Calculated properties

Formula  Space group  Case  Functional  Remark  Result  experiment
FeCuSbAsO6  R3  -  PBEsol  -  formation energy -1.08 eV per atom  -
Ag2ZnSnSe3Te  Cm  -  LDA  -  formation energy -0.17 eV per atom  -
As10Te3  R-3m  -  LDA  -  density of states within about 0.4 eV of the Fermi level 0.169 states/eV per atom  -
InGaAl4Sb4P2  Cm  -  PBEsol  doubtful: the gap is so narrow that the bands may be crossed or inverted  calculated smallest direct gap 0.066 eV  -
RbNaMnH6  F-43m  constrained to the KNaMnH6 lattice  PBEsol  -  mean electron effective mass 2.10 electron masses  -
CrCo2  Cmcm  -  HSE06  -  density of states within about 0.2 eV of the Fermi level 0.602 states/eV per atom  -
NbPd2CoSi4  Pm  -  PET-OMat-S (machine-learned potential)  -  bulk modulus 140 GPa  -
Nb2TaN3  I4/mmm  -  PBEsol  -  density of states within about 0.2 eV of the Fermi level 0.446 states/eV per atom  -
Ruddlesden-Popper Sr2TiO4  I4/mmm  -  LDA  -  hole mass (harmonic mean over directions) 1.461 m_e  -
CsICl6  R-3  -  WC  -  onset of strong absorption (10 per μm) 2.639 eV; reflectance at 589 nm 19.04 %; refractive index at 589 nm 2.548; extinction coefficient at 589 nm 0.000; refractive index at 193 nm 1.292; extinction coefficient at 193 nm 0.004  -
Ni3AlAg2Cu9  Cm  -  PET-OMat-S (machine-learned potential)  -  volume 12.6 Å³ per atom  -
RuAg2O2F4  C2/m  -  PBEsol  -  median energy of the optical transitions 1.729 eV  -
V4Fe2NiPtSn4  I-4  constrained to the Nb4Fe2NiPtSn4 lattice  SCAN0  -  calculated band gap 1.63 eV  -
TaMn2B  Cmcm  -  LDA  -  density of states within about 0.4 eV of the Fermi level 0.837 states/eV per atom  -
bismuthinite (bismuth(III) sulfide)  -  at 4 GPa  r2SCAN+D3(BJ)  -  volume 23.0 Å³ per atom  Bi2S3 (Pnma) at ambient pressure: volume 25.35 Å³/atom (diffraction)
Y2RuZnC  P4/mmm  -  HSE06  -  elastic constant C33 414.0 GPa; elastic constant C44 51.93 GPa; Poisson's ratio (Hill average) 0.253; longitudinal speed of sound in a polycrystal 5.782 km/s; transverse speed of sound in a polycrystal 3.323 km/s; elastic Debye temperature 412.7 K  -
Ba2SrRuO6  Fm-3m  -  optB88-vdW  -  volume 15.9 Å³ per atom  -
Mo2AsN  Pmm2  -  MACE-MPA-0 (machine-learned potential)  -  volume 13.1 Å³ per atom  -
Ag3BiSe4  I-42m  +2.4% biaxial (001) strain at constant perpendicular cell length  r2SCAN  -  mean distance to the nearest neighbour 2.669 Å; shortest distance from Se to its first shell of neighbours 2.656 Å; longest distance from Se to its first shell of neighbours 2.739 Å  -
Zr2CuAs2  P63/mmc  -  PBEsol  -  formation energy -0.87 eV per atom  -
SrCaFeH6  F-43m  -  PBEsol  doubtful: two programs disagree under PBEsol  hole mass (harmonic mean over directions) 9.080 m_e  -
HfMn2Ni9  I4/mmm  I4/mmm ordering, 56% unlike pairs  r2SCAN+rVV10  -  net magnetic moment 0.94 μB per atom  -
TiMoS4  P-6m2  +1% biaxial strain in the (0001) plane  r2SCAN+D3(BJ)  -  lattice constant a 3.276 Å; lattice constant c 12.09 Å; density 4.020 g/cm³; mean distance to the nearest neighbour 2.422 Å; shortest distance from Mo to its first shell of neighbours 2.425 Å; longest distance from Mo to its first shell of neighbours 2.425 Å  -
YCoZn4  F-43m  -  PBEsol+DMFT  -  largest lasting moment of a d shell in the paramagnet 0.063 μB; largest instantaneous moment of a d shell 1.422 μB  -